Computed values

Crystal	Symmetry	Case	expt.	Theory	Remark	Result
Fe$_6$In$_2$SnPb$_3$	No. 44	pressurized to 6 GPa	-	PBEsol	not the ground state	net magnetization 0.86 μB per atom
Zn2SiO4-V	Imma	-1.2% biaxial strain in the (100) plane	unstrained Zn2SiO4 (willemite, R-3): band gap = 5.4 eV	PBEsol	-	calculated E$_g$ 2.29 eV
beta-HgS	-	-	a = 5.841 Å (295 K)	r2SCAN+D3(BJ)	-	⟨d$_{NN}$⟩ 2.558 Å; a 5.907 Å; minimum pair distance r$_{min}$ around Hg sites 2.558 Å
cubic SnO$_2$	No. 205	under +1.12% shear between [110] and [001]	-	MACE-MPA-0 (machine-learned potential)	-	E$_{strained}$ − E$_{unstrained}$ 0.443 meV/atom; σ$_{shear}$ 1.103 GPa